{"formula": "Cu3SbSe4", "sg": "Pmn21", "xc": "r2SCANh", "formation energy from the elements [eV/atom]": -0.3, "experimental value": "Cu3SbSe4 (I-42m): formation enthalpy = -178 kJ/mol (at 298 K, by electromotive force measurements)"}
{"formula": "Sc2SbTe", "sg": "P63/mmc, hexagonal", "xc": "DFT (r2SCAN)", "formation energy from the elements [eV/atom]": -1.3}
{"formula": "CuSc5Se4", "sg": "I4/m", "xc": "r2SCAN+rVV10", "formation energy from the elements [eV/atom]": -1.5}
{"formula": "Al8Sb7N", "sg": "F-43m, cubic", "xc": "DFT (PBEsol)", "formation energy from the elements [eV/atom]": -0.1}
{"formula": "Zn2SnSiP4", "sg": "I-4, tetragonal", "xc": "DFT (r2SCAN)", "formation energy from the elements [eV/atom]": -0.3}
{"formula": "manganese tetraboride (MnB4)", "sg": "P21/c, monoclinic", "case": "spin polarization neglected", "xc": "DFT (r2SCAN)", "formation energy from the elements [eV/atom]": -0.2}
{"formula": "BiCu2O4", "sg": "I41/a, tetragonal", "xc": "r2SCAN+U", "formation energy from the elements [eV/atom]": -1.0}
{"formula": "RbNaPrNbO5", "sg": "P4/nmm, tetragonal", "xc": "DFT (r2SCAN)", "formation energy from the elements [eV/atom]": -2.9}
{"formula": "CrZrVTe4", "sg": "Cm", "xc": "DFT (r2SCAN)", "formation energy from the elements [eV/atom]": -0.7}
{"formula": "barium metaniobate (BaNb2O6)", "sg": "Fm-3m, cubic", "xc": "hybrid DFT (HSE06)", "formation energy from the elements [eV/atom]": -2.9}
{"formula": "LaTa2O6", "sg": "C2/m, monoclinic", "xc": "DFT (r2SCAN)", "formation energy from the elements [eV/atom]": -3.2}
{"formula": "PrPd2Cu2Ag", "sg": "Imm2", "xc": "DFT (r2SCAN)", "formation energy from the elements [eV/atom]": -0.5}
{"formula": "ZnInPSe", "sg": "R3m, rhombohedral", "xc": "r2SCAN+rVV10", "formation energy from the elements [eV/atom]": -0.6}
{"formula": "Bi2Cd3Al2Te3", "sg": "R3m, rhombohedral", "xc": "r2SCAN+rVV10", "formation energy from the elements [eV/atom]": -0.3}
{"formula": "Mg2ZnTeS2", "sg": "Cmc21, orthorhombic", "xc": "hybrid DFT (HSE06)", "formation energy from the elements [eV/atom]": -1.2}
{"formula": "alpha-Hf2O(PO4)2", "sg": "C2/m", "xc": "r2SCAN+rVV10", "formation energy from the elements [eV/atom]": -3.2}
{"formula": "NdNb2O6F", "sg": "Imma, orthorhombic", "xc": "r2SCAN+rVV10", "formation energy from the elements [eV/atom]": -3.3}
{"formula": "La4Zn3Bi8", "sg": "I-42m, tetragonal", "xc": "r2SCAN+rVV10", "formation energy from the elements [eV/atom]": -0.7}
{"formula": "Cu2MgGeTe4", "sg": "I-42m, tetragonal", "xc": "DFT (r2SCAN)", "formation energy from the elements [eV/atom]": -0.3}
{"formula": "Al31Ge16SbTe16", "sg": "P2, monoclinic", "xc": "HSEsol", "formation energy from the elements [eV/atom]": -0.2}
{"formula": "La7Ga16ZrO36", "sg": "P1, triclinic", "xc": "HSEsol", "formation energy from the elements [eV/atom]": -2.5}
{"formula": "Nb16V15IO80", "sg": "Cm, monoclinic", "xc": "DFT (r2SCAN)", "formation energy from the elements [eV/atom]": -2.6}
{"formula": "La4BiTe3", "sg": "I4/mmm, tetragonal", "xc": "r2SCAN+rVV10", "formation energy from the elements [eV/atom]": -1.7}
{"formula": "Zr6CN", "sg": "P-31c", "xc": "DFT (r2SCAN)", "formation energy from the elements [eV/atom]": -0.7}